CeScO3 (Pnma): calculated and measured properties

### Band gap
| source | value | notes |
|---|---|---|
| r²SCAN+U | 1.87 eV | calculated |
| r2SCAN | 0.79 eV | calculated |
| PBE | 0.14 eV | calculated |
| HSE06 | 3.61 eV | calculated |
| experiment | 2.91 eV | - |

### Bulk modulus
| source | value | notes |
|---|---|---|
| r²SCAN+U | 169 GPa | calculated |
| experiment | 177 GPa | orthorhombic perovskite, 300 K, synchrotron powder XRD |